First-principles data

When Li2F [P-3m1] is calculated with DFT (r2SCAN), the V/N is 11.8 A^3/atom.

We ran RPBE on sphalerite ZnTe (uniaxial [001] strain of +1.6%) and found that its strain energy is 0.933 meV per atom and its uniaxial tensile stress (negative in compression) is 0.630 GPa.

As measured, unstrained CaMgSi2O6 (C2/c) has a volume of 10.98 Å³/atom (diffraction). We ran rigid-ion Morse (force field) on CaMgSi2O6 diopside (uniaxial [010] strain of -1.5%) and found that its V/N is 11.2 A^3/atom.

Measurements on HfSiO4 (tetragonal, I41/amd) find a density of 7 g/cm³ (298 K). We ran DFT-PBE on HfSiO4 [C2] and found that its D_calc is 3.155 g/cm3, its average nearest-neighbor distance is 1.716 Å, its lattice constant a is 5.876 Å, its b is 10.18 Å, its lattice parameter c is 9.524 Å and its angle β between the conventional lattice vectors a and c is 90.00 °.

We ran DFT-PBEsol on a sheet of GeTe and found that its average two-dimensional elastic modulus E2D is 49.71 N/m.

When Ni4SbB3O10 [Cm, monoclinic] is calculated with PBE+U, the largest local spin magnetic moment μ_spin is 1.800 μ_B.

When HfPtSi2 [Pmn2_1, orthorhombic] (-2.4% (001) biaxial strain) is calculated with DFT-PBE, the D(E) averaged from about 0.2 eV below to about 0.2 eV above EF is 0.310 states/eV per atom and the mean in-plane stress σ∥ (positive = tensile) is -6.219 GPa.

We ran DFT-PBE on MgPb4Se3Te2 [Cm, monoclinic] (shear strain of +2.25% between the [100] and [010] directions) and found that its direction-averaged hole mass mh (harmonic mean) is 0.206 m_0, its strain energy is 0.625 meV per atom and its tangential stress is 0.298 GPa.

Experiment gives Ni3Fe (Pm-3m) a volume of 11.14 Å³/atom (diffraction). We ran revTPSS on L12 Ni3Fe [Pm-3m] and found that its V/N is 10.6 A^3/atom.

We ran PBE+D3(BJ) on ReSSe [P-6m2, hexagonal] and found that its D(E) averaged from about 0.2 eV below to about 0.2 eV above EF is 0.874 states/eV per atom, its arithmetic mean of the Voigt and Reuss shear moduli is 29.38 GPa, its Young's modulus (Voigt–Reuss–Hill average) is 70.33 GPa, its elastic stiffness coefficient c11 is 82.94 GPa, its elastic stiffness coefficient c12 is 1.58 GPa and its elastic stiffness coefficient c13 is 26.94 GPa.

When α-LiAlO2 (+2.4% (0001) biaxial strain) is calculated with DFT-PBEsol, the computed direct band gap is 5.840 eV.

When Y3CrC7 [Cmcm] is calculated with DFT-PBE, the lattice constant a is 3.602 Å, the b is 17.96 Å and the lattice parameter c is 7.934 Å.

We ran DFT (r2SCAN) on ScGa4Al3N8 [Pm, monoclinic] (uniaxial [100] strain of -1%) and found that its longest Sc–neighbour distance in the first coordination sphere is 2.117 Å and its mean lateral strain ε_lat is 0.266 %.

We ran revTPSS on CaAl2HfO6 [I-42m, tetragonal] (remark: doubtful: it includes the strain energy of another functional's geometry) and found that its enthalpy of formation is -3.12 eV per atom.

We ran DFT (LDA) on InN [F-43m, cubic] (under biaxial strain of -3% in the (001) plane, other dimensions fixed) and found that its lowest zone-center optical phonon frequency (negative if imaginary) is 506.1 cm-1.

When ordered Ge0.875Si0.125 [P3m1, trigonal] (uniaxial [11-20] strain of -1.5%) is calculated with DFT (r2SCAN), the V/N is 22.3 A^3/atom.

When a 2D form of CdSeMoO6 (+1.5% in-plane biaxial strain) is calculated with DFT (r2SCAN), the electron affinity χ is 5.14 eV.

We ran PET-OMat-S (machine-learned potential) on ordered In0.5Ga0.5N [R3m, rhombohedral] and found that its enthalpy of formation is -0.17 eV per atom.

Measurements on unstrained Li3N (P6/mmm) find a volume of 11.36 Å³/atom (diffraction). When Li3N [P6/mmm, hexagonal] (+2% (0001) biaxial strain) is calculated with DFT (r2SCAN), the V/N is 11.3 A^3/atom.

When Al2Ga2PAs3 [R3m, rhombohedral] is calculated with DFT (r2SCAN) (remark: doubtful: it includes the strain energy of another functional's geometry), the enthalpy of formation is -0.57 eV per atom.

We ran DFT (LDA) on Sc2Ge2S5 [P-3m1] and found that its direction-averaged hole mass mh (harmonic mean) is 0.603 m_0.

We ran DFT-PBE on WO3 [Cmcm, orthorhombic] (uniaxial [100] strain of -1%) (remark: doubtful) and found that its average nearest-neighbor distance is 1.811 Å and its minimum first-shell distance around O is 1.780 Å.

We ran PET-MAD-S 1.6 (machine-learned potential) on Rb2SnClI5 [I4mm, tetragonal] (at a pressure of 2 GPa) and found that its V/N is 37.0 A^3/atom.

We ran rev-vdW-DF2 on a sheet of CdPbO2 (+2% biaxial strain in its plane) (remark: doubtful) and found that its ionisation energy is 4.13 eV.

We ran PET-OMat-S+D3(BJ) (machine-learned potential) on ordered Sn0.25Ge0.75O2 [C2/m, monoclinic] (uniaxial ε_[001] = +1%, ε⊥ = 0) and found that its strain energy is 0.898 meV per atom and its uniaxial tensile stress (negative in compression) is 2.769 GPa.

We ran AM05 on Ni7Ge2Si2 [P3m1, trigonal] (remark: doubtful: it includes the strain energy of another functional's geometry) and found that its enthalpy of formation is -0.43 eV per atom.

When LiCaAgAl [F-43m, cubic] (at a pressure of 10 GPa) is calculated with DFT-PBEsol, the D(E) averaged from about 0.2 eV below to about 0.2 eV above EF is 0.523 states/eV per atom and the mean Fermi speed is 4.646 10⁵ m/s.

When SnGeO4 [Cmmm] (+0.75% uniaxial strain along [010]) is calculated with PET-MAD-S 1.6 (machine-learned potential), the strain energy is 0.786 meV per atom and the uniaxial tensile stress (negative in compression) is 3.136 GPa.

When AlN [P6_3/mmc, hexagonal] (initialized in the NiAs-type phase) is calculated with LDA (VWN) (remark: doubtful: it includes the strain energy of another functional's geometry), the energy relative to wurtzite is 264.8 meV per atom.

When Co3Pd4Sn4 [P3m1, trigonal] is calculated with DFT-PBEsol, the V/N is 15.8 A^3/atom.

When ordered Ta0.5Nb0.5Ru [P4/mmm, tetragonal] is calculated with MACE-MPA-0 (machine-learned potential), the elastic stiffness coefficient c44 is 42.52 GPa, the Poisson's ratio (Voigt–Reuss–Hill average) is 0.354, the polycrystalline longitudinal sound velocity is 4.873 km/s, the polycrystalline transverse sound velocity is 2.317 km/s and the θD from elastic constants is 306.5 K.

We ran DFT (r2SCAN) on SrPbTi2O6 [P4/mmm] (+0.5% biaxial strain in the (001) plane) and found that its strain energy is 0.570 meV per atom and its mean in-plane stress σ∥ (positive = tensile) is 1.806 GPa.